AlPS4 (I-4), (001)-plane biaxial strain: +1% | LDA | cell volume per atom 21.0 Å^3/atom [experiment: unstrained AlPS4 (P222): volume 23.99 Å³/atom (diffraction)]
Ti2AuNiAl2 (P-6m2) | EAM (force field) | cell volume per atom 16.8 Å^3/atom
Sc2SiGeO7 (Cm) | r2SCAN | cell volume per atom 12.0 Å^3/atom
MgPb2SnS4 (P2/m), uniaxially strained by +1.2% along [100] | LDA | cell volume per atom 22.7 Å^3/atom
Zn2GeO4 (Cmmm) | PBE0 | cell volume per atom 10.4 Å^3/atom [experiment: Zn2GeO4 (R-3): volume 13.41 Å³/atom (diffraction)]
Hf2TaN3 (Immm) | r2SCAN | cell volume per atom 11.3 Å^3/atom
Zr3IrZnNiAl3 (P-6) | TPSS | cell volume per atom 16.8 Å^3/atom
ordered In0.5Al0.5Sb (P-4m2) | PBEsol | cell volume per atom 31.9 Å^3/atom
EuCo2Ge2 (I4/mmm) | HSE06 | cell volume per atom 16.7 Å^3/atom
Nb5Fe (P4/mmm), (001)-plane biaxial strain: +1.6% | PBEsol | cell volume per atom 16.6 Å^3/atom
Ge (P43212) | Tersoff (force field) | cell volume per atom 21.8 Å^3/atom [experiment: volume 20.45 Å³/atom (diffraction)]
TiAu4 (I4/m) | AM05 | cell volume per atom 16.5 Å^3/atom
Au2PdIn (I4/mmm) | optB88-vdW | cell volume per atom 18.1 Å^3/atom
HfMoS3Te (P3m1), (0001)-plane biaxial strain: +1.6% | rVV10 | cell volume per atom 22.8 Å^3/atom
ScZr3C (Pm-3m) | PBEsol | cell volume per atom 19.3 Å^3/atom
SnSi7 (I-42m), -3% biaxial strain in the (001) plane | GFN1-xTB (tight binding) | cell volume per atom 22.2 Å^3/atom